DFT results

Formula  Symmetry  Case  lab value  Theory  Remark  Result
SnTe₃  P4/nmm, tetragonal  -  -  DFT (LDA)  -  volume 30.8 Å^3/atom
ReMo₂PtSe₈  P2/m, monoclinic  -  -  DFT (LDA)  doubtful: it includes the strain energy of another functional's geometry  heat of formation -0.21 eV/atom
CdSr₂RhO₅  Immm, orthorhombic  -1.5% biaxial strain in the (001) plane  -  DFT-r2SCAN  -  lattice parameter a 3.655 Å; lattice parameter b 5.834 Å; c 11.73 Å; mass per unit volume 6.249 g cm⁻³; mean distance to the closest neighbouring atom 2.153 Å; shortest center-to-vertex distance in the Cd coordination polyhedron 2.736 Å
Li2InGaSe2Te2  P1  -  -  DFT-PBEsol  -  energy relative to the ordered C2 structure 39.29 meV/atom
trirutile Ta₂VO₆  -  +1% biaxial strain in the (001) plane  -  EV93  not the ground state  strong-absorption onset (α = 10 μm⁻¹) 1.027 eV; reflectivity R(λ = 589 nm) 13.90 %; 589 nm refractive index 1.940; 589 nm extinction coefficient 0.608; 193 nm refractive index 2.039; 193 nm extinction coefficient 1.372
CsRbWO₄  I4̄, tetragonal  -  -  DFT-PBEsol  -  compression modulus 16 GPa
Au₂Bi₃  P6₃/mmc, hexagonal  -  -  DFT-HSE06  -  theoretical Eg 0.00 eV
BAl₃PSb₃  R3m, rhombohedral  -  -  DFT-PBEsol  -  DOS within ~0.2 eV of EF 0.092 states/eV per atom
BaSrCuP₂  Cmc2₁, orthorhombic  -1% biaxial strain in the (001) plane  -  DFT-HSE06  -  theoretical Eg 0.00 eV
Ca₂AuO₂I  R3̄m, rhombohedral  +1.5% biaxial strain in the (10-10) plane  -  TASK  -  strong-absorption onset (α = 10 μm⁻¹) 4.567 eV; reflectivity R(λ = 589 nm) 10.89 %; 589 nm refractive index 1.985; 589 nm extinction coefficient 0.000; 193 nm refractive index 2.499; 193 nm extinction coefficient 0.970
CuNbO₃  R3̄, rhombohedral  -  CuNbO3 (C2/m): smallest direct gap = 2.09 eV (powder, diffuse reflectance)  DFT-HSE06  -  theoretical minimum direct band gap 2.379 eV; median optical transition energy 4.056 eV
Pr₂Zr₂O₅S₂  I4/mmm, tetragonal  -  -  PBEsol+SOC  -  largest on-site spin moment 1.857 μB; largest single-atom μ_orb (magnitude) 1.886 μB
NpPd₂Si₂  I4/mmm, tetragonal  +2.4% biaxial strain in the (110) plane  -  DFT-HSE06  not the ground state  DOS within ~0.2 eV of EF 0.441 states/eV per atom; spin polarisation in the vicinity of the Fermi level 3.92 %; strain energy per atom 10.60 meV/atom; ⟨σ∥⟩ (tension positive) 3.822 GPa
HfPd₈  I4/mmm, tetragonal  -  -  DFT-r2SCAN  -  volume 15.3 Å^3/atom
Sc₃As₂Se  P3̄m1, trigonal  -  -  DFT-PBEsol  -  DOS within ~0.2 eV of EF 0.285 states/eV per atom
MnCu₃Te₄  P4̄3m, cubic  -  -  mBEEF  -  theoretical Eg 0.00 eV
Ga₆P₃AsSb₂  P3m1, trigonal  -  -  DFT-HSE06  -  theoretical minimum direct band gap 0.371 eV; hole effective mass mh* harmonically averaged over directions 0.166 mₑ
Ba4GeTeIBr  P2/m  -  -  vdW-DF2  -  volume 45.7 Å^3/atom
CaYCu₂Sn₂  P3̄m1, trigonal  -  -  r²SCAN+D3(BJ)  -  DOS within ~0.2 eV of EF 0.441 states/eV per atom
GeIrF₆  R3̄, rhombohedral  -  -  DFT (LDA)  -  DOS within ~0.2 eV of EF 0.367 states/eV per atom
Sr₂ZrTiO₆  P4/mmm, tetragonal  on the lattice of Ba2ZrTiO6  -  DFT-r2SCAN  -  strong-absorption onset (α = 10 μm⁻¹) 3.415 eV; reflectivity R(λ = 589 nm) 15.97 %; 589 nm refractive index 2.331; 589 nm extinction coefficient 0.000; 193 nm refractive index 2.330; 193 nm extinction coefficient 0.968
VCoGe  P4₂/mmc, tetragonal  -  -  DFT-r2SCAN  -  volume 14.0 Å^3/atom
rhombohedral Sb₂Te₃  R3̄m, rhombohedral  +1.2% shear strain between [11-20] and [1-100]  -  M06-SX  -  theoretical minimum direct band gap 0.517 eV
TaWIr₆  P6̄m2, hexagonal  -  -  DFT-r2SCAN  -  volume 14.7 Å^3/atom